When CoFe (space group P-6m2) is calculated with EAM (force field), the V/N is 11.3 Å^3/atom. Experiment gives CoFe (Pm-3m) a volume of 11.66 Å³/atom (diffraction).
We ran r2SCAN meta-GGA on Hg (space group P6/mmm) (under uniaxial strain of +0.8% in the [0001] direction) (remark: doubtful) and found that its density of states N(E) averaged over approximately EF ± 0.2 eV is 0.153 states/eV per atom.
When LiAsF6 (space group R-3) is calculated with DFT (PBEsol), the static εr is 5.4.
When CaHfMoO6 (space group P312) is calculated with DFT-LDA, the computed min. direct gap is 2.746 eV.
When HgZn3S3Se (space group P3m1) is calculated with DFT (PBEsol) (remark: doubtful: the gap is so narrow that the bands may be crossed or inverted), the computed Eg is 0.14 eV.
When CuO (space group Fm-3m) (at 16 GPa) is calculated with DFT (PBEsol) (remark: without LO-TO splitting), the highest phonon wavenumber at q = 0 (without LO–TO splitting) is 439 1/cm. In the lab, CuO (monoclinic (tenorite), C2/c) at ambient pressure shows a highest zone-centre phonon of 625 cm⁻¹ (powder, 300 K, Raman spectroscopy).
When Ni3In2Bi2 (space group C2/m) (+1.5% biaxial strain in the (100) plane) is calculated with r2SCAN meta-GGA, the longest Bi–neighbour distance in the first coordination sphere is 3.001 Å and the relative change in the (100) interplanar spacing is -1.618 %.
When PbTi3Ge4 (space group Amm2) (with the lattice vectors of PbSi3Ge4) is calculated with AM05, the net magnetic moment μ is 0.14 μB/atom.
When MnFePd2 (space group Pmmm) is calculated with DFT (PBE) (remark: not the ground state), the ρ_calc is 9.284 g/cm³, the average nearest-neighbor distance ⟨dNN⟩ is 2.694 Å, the lattice parameter a is 2.809 Å, the unit-cell parameter b is 3.646 Å, the unit-cell parameter c is 5.651 Å and the ⟨d⟩ from the Pd site to its 12 NNs is 2.739 Å.
When CoPtNi2Si4 (space group Pm) (under biaxial strain of -1% in the (010) plane) is calculated with DFT (PBE), the longest Co–neighbour distance in the first coordination sphere is 2.821 Å and the relative change in the (010) interplanar spacing is 1.424 %.
When FePtNi2 (space group Pmma) (under biaxial strain of +3% in the (100) plane) is calculated with DFT (PBEsol), the density of states N(E) averaged over approximately EF ± 0.2 eV is 0.816 states/eV per atom, the spin polarisation near the Fermi level is -56.76 %, the maximum site-projected spin moment is 3.014 μB and the avg. in-plane stress (+ = tension) is 11.68 GPa.
When Al2SiO5 (space group Cmcm) is calculated with DFT (PBE), the computed min. direct gap is 5.832 eV. As measured, Al2SiO5 (Pnma) has a band gap of 9.1 eV (single crystal, XPS valence edge plus core-level electron energy loss onset).
We ran PBE+D3(BJ) on H2CdO2 (space group P-3m1) (-1.5% uniaxial strain along [0001], other dimensions held) and found that its total energy per atom referenced to zero strain is 0.652 meV per atom and its σ (uniaxial, tension positive) is -0.889 GPa.
When a sheet of NbSe2 is calculated with DFT (PBE), the work function φ is 5.53 eV.
When HfVS4 (space group P-3m1) (under biaxial strain of -2% in the (0001) plane) is calculated with PBE+D3(BJ), the lattice parameter a is 3.364 Å, the unit-cell parameter c is 22.47 Å, the ρ_calc is 5.394 g/cm³, the average nearest-neighbor distance ⟨dNN⟩ is 2.435 Å, the shortest S–neighbor distance in the first coordination shell is 2.380 Å and the longest S–neighbour distance in the first coordination sphere is 2.490 Å.
We ran DFT-LDA on GaAlAsSb (space group P3m1) and found that its GH is 35.54 GPa, its Young's modulus (Voigt–Reuss–Hill average) is 90.01 GPa, its C11 is 117.8 GPa, its C12 is 43.27 GPa and its C13 is 29.98 GPa.
When ordered SnS0.5Se0.5 (space group Cm) is calculated with DFT-LDA, the V/N is 24.4 Å^3/atom.
We ran DFT-LDA on InGaAsP (space group Pmm2) (remark: without LO-TO splitting) and found that its highest phonon wavenumber at q = 0 (without LO–TO splitting) is 329 1/cm.
We ran GFN1-xTB (tight binding) on Ga6P5As (space group C222) and found that its GH is 37.13 GPa, its Young's modulus (Voigt–Reuss–Hill average) is 94.02 GPa, its isotropic Poisson ratio (VRH) is 0.266, its empirical Vickers hardness estimate is 5.606 GPa, its longitudinal sound velocity vl (polycrystalline) is 5.434 km/s and its speed of sound (shear waves, polycrystal) is 3.067 km/s.
When a sheet of TiO2 is calculated with DFT (PBE), the ⟨d⟩ from the Ti site to its 4 NNs is 1.826 Å.
When SiS2-type BeBr2 is calculated with DFT-LDA, the me* is 0.29 mₑ.
We ran SevenNet-l3i5 (machine-learned potential) on Y3Sc2InN6 (space group Cm) and found that its K0 is 164 GPa.
We ran PET-OMat-S (machine-learned potential) on Ta3NiSi4 (space group Pm) and found that its minimum optical phonon frequency ω_min at the Γ point (imaginary modes negative) is 95.68 1/cm.
We ran DFT (PBE) on TaVN2 (space group P-6) (+1.5% axial strain along [0001] at fixed cross-section) (remark: doubtful) and found that its density of states N(E) averaged over approximately EF ± 0.4 eV is 0.266 states/eV per atom.
When Hf3SiO8 (space group Pmm2) is calculated with DFT (PBEsol), the ρ_calc is 9.058 g/cm³, the average nearest-neighbor distance ⟨dNN⟩ is 1.897 Å, the lattice parameter a is 3.399 Å, the unit-cell parameter b is 7.043 Å, the unit-cell parameter c is 5.295 Å and the ⟨d⟩ from the Si site to its 4 NNs is 1.777 Å.
When In2GaAlO6 (space group Cm) is calculated with WC, the V/N is 11.7 Å^3/atom.
When a sheet of SnTe is calculated with GLLB-SC (remark: doubtful), the me* is 0.09 mₑ.
We ran rev-vdW-DF2 on PbSiSe3 (space group R3m) (under biaxial strain of -0.8% in the (0001) plane) and found that its density of states N(E) averaged over approximately EF ± 0.2 eV is 0.214 states/eV per atom, its total energy per atom referenced to zero strain is 1.046 meV per atom and its avg. in-plane stress (+ = tension) is -0.860 GPa.
We ran r2SCAN meta-GGA on CsTiOSe (space group Pmm2) and found that its net magnetic moment μ is 0.25 μB/atom.
When Th3Si2 (space group P4/mbm) (+1% biaxial strain in the (100) plane) is calculated with DFT (PBEsol) (remark: without LO-TO splitting), the highest phonon wavenumber at q = 0 (without LO–TO splitting) is 339 1/cm.
When MoWSe2Te2 (space group P-6m2) is calculated with DFT-LDA (remark: doubtful: it includes the strain energy of another functional's geometry), the ΔEf is -0.38 eV/atom.
When CdSiMoO6 (space group P312) (under uniaxial strain of +1.2% in the [1-100] direction) is calculated with PET-OMat-S+D3(BJ) (machine-learned potential), the total energy per atom referenced to zero strain is 1.049 meV per atom and the σ (uniaxial, tension positive) is 2.486 GPa.